r2SCAN+U gives MgFe₂O₄ (magnesium ferrite) (space group Imma, No. 74) a shear modulus of 83 GPa and a Young's modulus of 217 GPa. Experimentally, MgFe2O4 (alloy, Fd-3m) has a shear modulus of 80.1 GPa (ultrasonics at 300 MPa). r2SCAN+rVV10 predicts that Pb₂SrBaO₆ (space group Pmc2₁, No. 26) has a shear modulus of 57 GPa and a Young's modulus of 149 GPa. r2SCAN+rVV10 predicts that CoP₂ (cobalt diphosphide) (space group P2₁/c, No. 14) has a shear modulus of 140 GPa and a Young's modulus of 333 GPa. DFT (r2SCAN) gives GaNi₆Te₂ (space group I4̄m2, No. 119) a shear modulus of 41 GPa and a Young's modulus of 111 GPa. DFT (r2SCAN) gives AlFe₃Mn₄ (space group Immm, No. 71) a shear modulus of 71 GPa and a Young's modulus of 175 GPa. DFT (r2SCAN) gives Mg5Au4Ge (space group C2/m) a shear modulus of 26 GPa and a Young's modulus of 71 GPa. DFT (r2SCAN) gives NiCaSi₂O₆ clinopyroxene a shear modulus of 69 GPa and a Young's modulus of 176 GPa. DFT (r2SCAN) predicts that BeCd₃S₄ (space group I4̄2m, No. 121) has a shear modulus of 25 GPa and a Young's modulus of 66 GPa. DFT (r2SCAN) predicts that CdBe₄Pt₅ (space group P4/mmm, No. 123) has a shear modulus of 88 GPa and a Young's modulus of 230 GPa. r2SCAN+rVV10 gives Ge₂Sb₂Se₅ (space group P2₁/m, No. 11) a shear modulus of 23 GPa and a Young's modulus of 55 GPa. DFT (r2SCAN) predicts that RuIn₃₁O₃₂ (space group I4mm, No. 107) has a shear modulus of 27 GPa and a Young's modulus of 75 GPa. r2SCAN+rVV10 predicts that Tb2In3Pb3 (space group Pmmm) has a shear modulus of 21 GPa and a Young's modulus of 58 GPa. DFT (PBEsol) gives GaV₂Ti (space group Cmcm, No. 63) a shear modulus of 54 GPa and a Young's modulus of 144 GPa. DFT (r2SCAN) predicts that Fe₂Mg₂Ge₂N (space group C2/m, No. 12) has a shear modulus of 44 GPa and a Young's modulus of 115 GPa. DFT (r2SCAN) predicts that Mg2HgZn2Se5 (space group I-4m2) has a shear modulus of 20 GPa and a Young's modulus of 54 GPa. DFT (r2SCAN) gives MnGe (space group P213) a shear modulus of 57 GPa and a Young's modulus of 138 GPa. r2SCAN+rVV10 gives W₄Ta₃La₇O₃₀ (space group P1̄, No. 2) a shear modulus of 65 GPa and a Young's modulus of 166 GPa. DFT (r2SCAN) gives MgCu5 (space group F-43m) a shear modulus of 46 GPa and a Young's modulus of 123 GPa. DFT (r2SCAN) gives Ti2S3 (space group C2/m) a shear modulus of 61 GPa and a Young's modulus of 148 GPa. r2SCAN+rVV10 predicts that Cs2NaTbCl6 (space group Fm-3m) has a shear modulus of 14 GPa and a Young's modulus of 36 GPa. DFT (r2SCAN) predicts that GeO (space group P212121) has a shear modulus of 19 GPa and a Young's modulus of 47 GPa. DFT (r2SCAN) gives Ga₅Ti₂ (space group Cmcm, No. 63) a shear modulus of 69 GPa and a Young's modulus of 172 GPa. DFT (r2SCAN) gives AgPt₅Sc₆ (space group Immm, No. 71) a shear modulus of 35 GPa and a Young's modulus of 98 GPa. DFT (r2SCAN) gives AuRh₃La₄ (space group Pmm2, No. 25) a shear modulus of 16 GPa and a Young's modulus of 45 GPa. DFT (r2SCAN) predicts that CuVTi (space group P4/nmm, No. 129) has a shear modulus of 61 GPa and a Young's modulus of 158 GPa. DFT (r2SCAN) gives α-cadmium(II) sulfate a shear modulus of 29 GPa and a Young's modulus of 77 GPa. DFT (r2SCAN) gives BaMg2(AsO4)2 (space group R-3) a shear modulus of 47 GPa and a Young's modulus of 114 GPa. r2SCAN+rVV10 predicts that 1T-zirconium(IV) selenide has a shear modulus of 24 GPa and a Young's modulus of 58 GPa. DFT (r2SCAN) predicts that Al₃PtZr₂ (space group R3̄m, No. 166) has a shear modulus of 94 GPa and a Young's modulus of 231 GPa. DFT (r2SCAN) gives Ta₃HfN₆ (space group P2₁/m, No. 11) a shear modulus of 150 GPa and a Young's modulus of 386 GPa. DFT (r2SCAN) gives Ta₁₁RuN₁₂ (space group R32, No. 155) a shear modulus of 228 GPa and a Young's modulus of 562 GPa. r2SCAN+rVV10 gives Ho4Se3 (space group R-3m) a shear modulus of 39 GPa and a Young's modulus of 99 GPa.